Computed values

According to r2SCAN, Y₂CoRuGa₂ [Pmc2₁] has a theoretical density of 7.10 g cm⁻³, an energy relative to the most stable decomposition products of 34 meV atom⁻¹, a cohesive energy of 4.68 eV/atom and a density of states at the Fermi level of 0.61 per eV per atom.
According to r2SCAN, SmGaO₃ [R3̄c] has a theoretical density of 7.92 g cm⁻³ and an energy relative to the most stable decomposition products of 41 meV atom⁻¹.
According to rev-vdW-DF2, GaOF [Pmmn] has an E_form of -2.23 eV/atom.
At the r2SCAN level, ZrCoSn [P6̄2m] shows a volume of 17.6 A^3/atom. In the lab, it shows a volume of 17.48 Å³/atom (diffraction).
According to HSE06, MgAl2ON2HF [P-3m1] has a calculated smallest valence-to-conduction band separation at the same k-point of 0.47 eV.
According to r2SCAN, a NiAg₆Al₂(109) slab [I4/mmm] (spin-restricted) has a specific surface energy of 1.06 J m-2.
At the HSE06 level, FeOCl-type titanium(III) oxychloride shows a volume of 19.3 A^3/atom. Experimentally, it has a volume of 17.14 Å³/atom (diffraction).
At the r2SCAN level, CdIr₂S₄ [Fd3̄m] shows a shear modulus of 45 GPa and an E of 120 GPa.
According to r2SCAN, Ba₃Zr₈N₁₂ [P3̄m1] has an E_form of -1.67 eV/atom.
At the r2SCAN level, RuRh [Pmma] shows a bulk modulus of 313 GPa.
According to r2SCAN, Na₄PtHf₄N₆ [P2/m] has a volume of 15.0 A^3/atom.
According to r2SCAN, a rocksalt silver monofluoride(100) slab [Fm3̄m] (remark: on (100), next to Ag and F) has a dissociative adsorption barrier of gas-phase H₂ (r2SCAN) of 0.3 eV, a dissociation barrier of adsorbed H₂ (r2SCAN) of 0.38 eV, an ETS(H₂ dissociation, r²SCAN) of 0.30 eV and a H₂ dissociated-state energy with the fragments next to each other (r2SCAN meta-GGA) of -0.52 eV.
At the HSE06 level, Cu₂SiSe₃ [Cmc2₁] shows a calculated smallest valence-to-conduction band separation at the same k-point of 1.80 eV and a calculated band gap in the presence of spin-orbit coupling of 1.73 eV.
According to r2SCAN, the Ag interstitial in PbGaF₇ [Imma] (remark: may include the filling of a band) has a binding energy of a single interstitial Ag atom of 0.06 eV.
According to r2SCAN+rVV10, SnGe₆Si [R3m] has a magnetic moment of 0.00 Bohr magnetons per atom.
At the r2SCAN level, Mg14Rh6IrCu21 [P-1] shows a theoretical density of 6.79 g cm⁻³, an energy relative to the most stable decomposition products of 23 meV atom⁻¹, a cohesive energy of 3.67 eV/atom and a density of states at the Fermi level of 0.45 per eV per atom.
According to r2SCAN, Ni8Zn6Te [P4/mmm] has a bulk modulus of 156 GPa.
According to r2SCAN, Hf₂GaAl [P4/mmm] has a bulk modulus of 119 GPa.
At the r2SCAN level, a MgZnS₂(100) slab [P4̄m2] shows a specific surface energy of 0.60 J m-2.
According to HSE06, PbIr₂S₄ [Fd3̄m] has a calculated band gap Eg of 0.75 eV.
According to HSE06, BaCaSi₄O₁₀ [P4/ncc] has a calculated smallest valence-to-conduction band separation at the same k-point of 6.01 eV and a calculated band gap in the presence of spin-orbit coupling of 6.01 eV.
According to r2SCAN, Cu2ZnSnSe3S [P1] has an E_form of -0.50 eV/atom.
According to HSE06, orthorhombic germanium monoselenide has a calculated band gap Eg of 1.10 eV. As measured, it has a band gap of 1.0 eV (single crystal, optical absorption).
According to r2SCAN+rVV10, TlBiGeTe₃ [P3̄m1] has a volume of 32.0 A^3/atom.
At the r2SCAN level, WTeSe [P6₃mc] shows a volume of 24.1 A^3/atom.
At the r2SCAN level, a Ti₂GaN(010) slab [Cmcm] shows a vacuum work function of 4.75 eV.
According to rev-vdW-DF2, CaSnF₆ [P4₂/m] has a theoretical density of 4.20 g cm⁻³ and an energy relative to the most stable decomposition products of 13 meV atom⁻¹.
According to r2SCAN+rVV10, a Ge₅NbOF₁₅(103̄) slab [P1] (remark: perhaps lowered by a distortion) has a specific surface energy of 0.29 J m-2.
According to HSE06+D3, GaTeCl [Pca2₁] has a volume of 29.1 A^3/atom. As measured, GaTeCl (Pnnm) has a volume of 28.80 Å³/atom (diffraction).
At the DD-RSH-CAM with spin-orbit coupling level, Ba₂LuH₃O₂ [Cccm] shows a calculated band gap Eg of 5.01 eV.
According to r2SCAN, an AgBi₅Ta₄O₁₈(111̄) slab [Cm] has a specific surface energy of 0.90 J m-2.
At the r2SCAN level, Co₂MnN₃ [Cc] shows a theoretical density of 5.94 g cm⁻³, an energy relative to the most stable decomposition products of 103 meV atom⁻¹, a cohesive energy of 4.61 eV/atom and a density of states at the Fermi level of 0.51 per eV per atom.